| Crystal | Space group | experiment | Functional | Result |
|---|---|---|---|---|
| A15 V3Sn | Pm-3n | - | r²SCAN+rVV10 | spin moment of V 1.45 μB |
| hcp osmium | - | a = 2.736, c = 4.319 Å (hcp) | B3LYP | lattice constant a 2.767 Å; lattice constant c 4.336 Å |
| pyrite-type nickel diselenide | Pa-3 | volume 17.67 Å³/atom (diffraction) | PBEsol | volume 16.5 Å³/atom |
| wolframite-type magnesium molybdate | P2/c | - | PBE0 | lattice constant a 4.690 Å; lattice constant b 5.699 Å; lattice constant c 4.871 Å; cell angle β 90.14 degrees |